{"formula": "V5Ag", "sg": "Cmmm", "xc": "HSE06", "minimum optical phonon frequency ω_min at the Γ point (imaginary modes negative) [cm-1]": 123.0}
{"formula": "TaCuSn", "sg": "P63/mmc, hexagonal", "xc": "PET-OMAD-S (machine-learned potential)", "minimum optical phonon frequency ω_min at the Γ point (imaginary modes negative) [cm-1]": 55.80}
{"formula": "Ga4C3", "sg": "R-3m, rhombohedral", "xc": "PBEsol", "minimum optical phonon frequency ω_min at the Γ point (imaginary modes negative) [cm-1]": 95.02}
{"formula": "scheelite-type LuVO4", "xc": "HSE06", "minimum optical phonon frequency ω_min at the Γ point (imaginary modes negative) [cm-1]": 110.7}
{"formula": "InGa4P2Bi3", "sg": "I-4m2", "xc": "PBEsol", "minimum optical phonon frequency ω_min at the Γ point (imaginary modes negative) [cm-1]": 11.30}
{"formula": "PdSb2", "sg": "Pnnm, orthorhombic", "case": "-2.4% uniaxial strain along [010]", "xc": "HSE06", "minimum optical phonon frequency ω_min at the Γ point (imaginary modes negative) [cm-1]": 70.97}
{"formula": "Mg2Cd3S4Se", "sg": "Imm2, orthorhombic", "xc": "PBEsol", "minimum optical phonon frequency ω_min at the Γ point (imaginary modes negative) [cm-1]": 38.66, "relative permittivity εr (electronic contribution, averaged over directions)": 5.483, "n_avg (long-wavelength limit, mean over directions)": 2.341}
{"formula": "GeAs2Te4", "sg": "R-3m, rhombohedral", "xc": "rVV10", "minimum optical phonon frequency ω_min at the Γ point (imaginary modes negative) [cm-1]": -70.14}
{"formula": "Ag2CuSiSSe3", "sg": "Cm, monoclinic", "case": "on the lattice of Ag2CdSiSSe3", "xc": "r2SCAN", "minimum optical phonon frequency ω_min at the Γ point (imaginary modes negative) [cm-1]": 47.50}
{"formula": "CdLaLuSiO6", "sg": "R3", "xc": "BEEF-vdW", "minimum optical phonon frequency ω_min at the Γ point (imaginary modes negative) [cm-1]": 93.97}
{"formula": "Ba2LaTaO6", "sg": "C2/m, monoclinic", "case": "at 2.5 GPa", "xc": "r2SCAN", "minimum optical phonon frequency ω_min at the Γ point (imaginary modes negative) [cm-1]": 67.12}
{"formula": "CoNiSn4", "sg": "R-3m, rhombohedral", "xc": "PBEsol", "minimum optical phonon frequency ω_min at the Γ point (imaginary modes negative) [cm-1]": 78.58}
{"formula": "Ba3AsBr3", "sg": "Pm-3m", "xc": "r2SCAN+D3(BJ)", "minimum optical phonon frequency ω_min at the Γ point (imaginary modes negative) [cm-1]": 25.81, "refractive index difference ne − no": 0.000}
{"formula": "SrAg5", "sg": "P6/mmm, hexagonal", "case": "-1.5% biaxial strain in the (11-20) plane", "xc": "CHGNet 0.3.0 (machine-learned potential)", "minimum optical phonon frequency ω_min at the Γ point (imaginary modes negative) [cm-1]": 13.96}
{"formula": "monoclinic wolframite-type CuWO4", "sg": "P2/c", "xc": "PET-OMat-S (machine-learned potential)", "remark": "not the ground state", "minimum optical phonon frequency ω_min at the Γ point (imaginary modes negative) [cm-1]": 94.03}
{"formula": "ZnN6", "sg": "C2", "case": "+1% uniaxial strain along [100]", "xc": "r2SCAN", "minimum optical phonon frequency ω_min at the Γ point (imaginary modes negative) [cm-1]": 56.03, "relative permittivity εr (electronic contribution, averaged over directions)": 2.922, "n_avg (long-wavelength limit, mean over directions)": 1.709}
{"formula": "Ti2AlN", "sg": "P63/mmc", "case": "+1% uniaxial strain along [1-100]", "xc": "MACE-MPA-0 (machine-learned potential)", "minimum optical phonon frequency ω_min at the Γ point (imaginary modes negative) [cm-1]": 101.1}
{"formula": "CuAlS2", "sg": "P63/mmc, hexagonal", "case": "+1.2% uniaxial strain along [11-20]", "xc": "PBEsol", "minimum optical phonon frequency ω_min at the Γ point (imaginary modes negative) [cm-1]": 22.53, "relative permittivity εr (electronic contribution, averaged over directions)": 7.037, "n_avg (long-wavelength limit, mean over directions)": 2.653, "experimental value": "unstrained CuAlS2 (chalcopyrite, I-42d): refractive index 2.4"}
{"formula": "CaNiO2", "sg": "Cmcm, orthorhombic", "xc": "r2SCAN", "remark": "doubtful", "minimum optical phonon frequency ω_min at the Γ point (imaginary modes negative) [cm-1]": -115.1}
{"formula": "Li2CaI4", "sg": "Cmmm, orthorhombic", "xc": "r2SCAN", "minimum optical phonon frequency ω_min at the Γ point (imaginary modes negative) [cm-1]": 34.60, "relative permittivity εr (electronic contribution, averaged over directions)": 3.636, "n_avg (long-wavelength limit, mean over directions)": 1.907}
{"formula": "Li3BiS4", "sg": "I-42m", "xc": "HSE06", "minimum optical phonon frequency ω_min at the Γ point (imaginary modes negative) [cm-1]": 102.8}
{"formula": "BaPdGe3", "sg": "I4mm", "xc": "PBEsol", "minimum optical phonon frequency ω_min at the Γ point (imaginary modes negative) [cm-1]": 98.79}
{"formula": "ilmenite-type ZnTiO3", "xc": "r2SCAN", "minimum optical phonon frequency ω_min at the Γ point (imaginary modes negative) [cm-1]": 138.1}
{"formula": "VNi", "sg": "P21/m, monoclinic", "case": "+0.8% uniaxial strain along [010]", "xc": "MEAM (force field)", "minimum optical phonon frequency ω_min at the Γ point (imaginary modes negative) [cm-1]": 156.8}
{"formula": "Ta2Ti3Ni", "sg": "R-3m, rhombohedral", "xc": "PBEsol", "minimum optical phonon frequency ω_min at the Γ point (imaginary modes negative) [cm-1]": -86.73}
{"formula": "TiRuFeGe", "sg": "F-43m, cubic", "case": "+1.5% uniaxial strain along [001]", "xc": "PET-OMat-S (machine-learned potential)", "minimum optical phonon frequency ω_min at the Γ point (imaginary modes negative) [cm-1]": 208.4}
{"formula": "Hf3Si2", "sg": "P4/mbm", "case": "+1% biaxial strain in the (001) plane, other dimensions held", "xc": "PBEsol", "minimum optical phonon frequency ω_min at the Γ point (imaginary modes negative) [cm-1]": 95.94}
{"formula": "SrMoF6", "sg": "I4/m, tetragonal", "case": "+2% uniaxial strain along [110]", "xc": "PBEsol", "minimum optical phonon frequency ω_min at the Γ point (imaginary modes negative) [cm-1]": 24.87}
{"formula": "moganite (SiO2)", "case": "+3% biaxial strain in the (100) plane", "xc": "PBEsol", "minimum optical phonon frequency ω_min at the Γ point (imaginary modes negative) [cm-1]": 42.49, "relative permittivity εr (electronic contribution, averaged over directions)": 2.375, "n_avg (long-wavelength limit, mean over directions)": 1.541, "experimental value": "unstrained SiO2 (amorphous): electronic permittivity 2.098 (extrapolated from visible refractive index, refractive index dispersion); unstrained SiO2 (amorphous, fused silica): refractive index 1.45 (visible)"}
{"formula": "Pb5SnTe6", "sg": "C2/m, monoclinic", "case": "+1.5% biaxial strain in the (100) plane", "xc": "PBEsol", "minimum optical phonon frequency ω_min at the Γ point (imaginary modes negative) [cm-1]": 26.24}
{"formula": "wurtzite GaN", "sg": "P63mc, hexagonal", "case": "+4.5% shear strain between [0001] and [1-100]", "xc": "PBEsol", "minimum optical phonon frequency ω_min at the Γ point (imaginary modes negative) [cm-1]": 137.3, "lattice thermal conductivity at 300 K, averaged over x, y and z [W/(m K)]": 207.2, "300 K lattice thermal conductivity (LTC) transverse to the c axis [W/(m K)]": 209.9, "phonon thermal conductivity along the c-axis at 300 K [W/(m K)]": 201.7, "average κL at 300 K (isotopically pure) [W/(m K)]": 280.0, "experimental value": "GaN (P63mc): thermal conductivity 2 W/(cm K), or 200 W/(m K) (single crystal, 1e+18 carriers per cm³, in the basal plane, 298 K, n-type, laser flash); unstrained GaN (P63mc): thermal conductivity 230 W/(m K) (295 K), thermal conductivity 200 W/(m K) (along c)"}
{"formula": "Na2ZnSiS4", "sg": "I-4, tetragonal", "case": "on the lattice of Na2ZnSiSe4", "xc": "r2SCAN", "minimum optical phonon frequency ω_min at the Γ point (imaginary modes negative) [cm-1]": 37.93, "relative permittivity εr (electronic contribution, averaged over directions)": 3.956, "n_avg (long-wavelength limit, mean over directions)": 1.989, "refractive index difference ne − no": -0.002}